DFT results

vaesite (nickel disulfide) was studied in r2SCAN, where its density of states within about 0.4 eV of the Fermi energy equals 0.718 states/eV per atom.
Within PBE, 3C-SiC (F-43m) (-1.5% uniaxial strain along [001], other dimensions held) is found to have an average nearest-neighbor distance ⟨d$_{NN}$⟩ of 1.887 Å, a shortest bond length from C to its first coordination sphere of 1.887 Å and a longest C bond length in the first coordination shell of 1.887 Å.
As measured, HgTe (F-43m) has a volume of 33.85 Å³/atom (diffraction). Within rSCAN, cinnabar-type mercury telluride is found to have a volume of 33 Å³/atom.
Within revPBE, ZrWC$_2$ (#187) (-1% isotropic strain within the (0001) plane) is found to have a density of states within about 0.2 eV of the Fermi energy of 0.664 states/eV per atom, an average electron speed at the Fermi level of 3.043 10⁵ m/s, a strain energy E$_s$ of 4.621 meV/atom and a mean in-plane normal stress in the tension-positive convention of -5.904 GPa.
ZnNaHCl2 (Pmmm) (under 10 GPa pressure) was studied in PBE, where its a-axis length equals 3.275 Å, its lattice parameter b equals 3.351 Å, its cell length c equals 6.747 Å, its density ρ equals 3.594 g cm⁻³, its average nearest-neighbor distance ⟨d$_{NN}$⟩ equals 2.209 Å and its shortest bond length from Zn to its first coordination sphere equals 1.638 Å.
NbAl5 (P-3m1) was studied in r2SCAN (remark: without LO-TO splitting), where its highest phonon wavenumber at q = 0 (without LO–TO splitting) equals 373 cm⁻¹.
Within PBE+D3(BJ), InSn (#194) is found to have a bulk modulus K of 43 GPa.
Be$_3$CoO$_4$ (#121) was studied in PBEsol+U, where its magnetic moment per atom equals 0.4 μ_B/atom.
TaTiN$_2$ (#174) (+0.75% isotropic strain within the (0001) plane) was studied in PBEsol, where its a-axis length equals 5.150 Å, its cell length c equals 5.655 Å, its density ρ equals 9.848 g cm⁻³, its average nearest-neighbor distance ⟨d$_{NN}$⟩ equals 2.061 Å, its shortest bond length from Ti to its first coordination sphere equals 2.115 Å and its longest Ti bond length in the first coordination shell equals 2.127 Å.
CsGa$_7$ (#166) (ε = -4.5% along [1-100], all other strain components zero) was studied in PBEsol, where its average nearest-neighbor distance ⟨d$_{NN}$⟩ equals 2.670 Å, its shortest bond length from Ga to its first coordination sphere equals 2.507 Å and its longest Ga bond length in the first coordination shell equals 2.866 Å.
WRu2Al (Fm-3m) (on the lattice of NbRu2Al) was studied in BLYP, where its density of states within about 0.2 eV of the Fermi energy equals 1.161 states/eV per atom and its average electron speed at the Fermi level equals 2.197 10⁵ m/s.
Within B3LYP, La$_2$TaNbO$_8$ (#5) (lattice parameters set to Y$_2$TaNbO$_8$ values) is found to have a calculated E$_g$ of 5.6 eV.
Within rigid-ion Morse (force field), geikielite (MgTiO3) (R-3) (+2% biaxial strain in the (0001) plane) is found to have a strain energy E$_s$ of 10.29 meV/atom and a mean in-plane normal stress in the tension-positive convention of 7.567 GPa.
Zn$_3$O$_4$ (#227) was studied in PBE, where its density of states within about 0.4 eV of the Fermi energy equals 0.816 states/eV per atom.
Within LDA, HfSiC$_2$ (#160) (shear strain of +1.12% between the [11-20] and [1-100] directions) is found to have a strain energy E$_s$ of 0.503 meV/atom and a shear component of the stress tensor of 1.130 GPa.
Within revPBE, Cs$_2$Pb$_2$H$_3$Br$_3$ (#25) (remark: doubtful: it includes the strain energy of another functional's geometry) is found to have a ΔH$_f$ of -0.8 eV per atom.
Within CHGNet 0.3.0 (machine-learned potential), Hf$_3$Si$_3$N$_8$ (#146) (ε_[1-100] = +1.5%, uniaxial) is found to have a strain energy E$_s$ of 1.440 meV/atom and a tension-positive uniaxial stress of 2.287 GPa.
A 2D form of SrBiO$_2$F was studied in LDA (remark: doubtful: it includes the strain energy of another functional's geometry), where its ΔH$_f$ equals -2.5 eV per atom.
ZrSnO$_4$ (#164) (+0.75% isotropic strain within the (0001) plane) was studied in PBE+D3(BJ), where its a-axis length equals 3.271 Å, its cell length c equals 9.092 Å, its density ρ equals 5.400 g cm⁻³, its average nearest-neighbor distance ⟨d$_{NN}$⟩ equals 2.126 Å, its shortest bond length from Sn to its first coordination sphere equals 2.132 Å and its longest Sn bond length in the first coordination shell equals 2.132 Å.
Measurements on CuAlO2 (R-3m) find a volume of 10.04 Å³/atom (diffraction). Within PBE+D3(BJ), CuAlO2 (P4/mmm) is found to have a volume of 10 Å³/atom.
FeCo$_8$Ni (#156) was studied in PBEsol, where its calculated E$_g$ equals 0.0 eV.
SnSi$_3$O$_8$ (#71) was studied in r2SCAN+D3(BJ)-ATM, where its polycrystalline transverse sound velocity equals 5.606 km s⁻¹ and its Debye characteristic temperature from elastic data equals 897.5 K.
In experiments on unstrained NbN (P-6m2), the volume is 10.44 Å³/atom (diffraction). Within PBE, WC-type niobium nitride (#187) (ε_[0001] = +0.5%, uniaxial) is found to have a volume of 11 Å³/atom.
Experimentally, BN (hexagonal (h-BN), P63/mmc) has a smallest direct gap of 6.4 eV (film, 300 K, photocurrent spectroscopy). boron nitride (#187) (P = 1.5 GPa) was studied in rev-vdW-DF2, where its calculated min. direct gap equals 4.352 eV.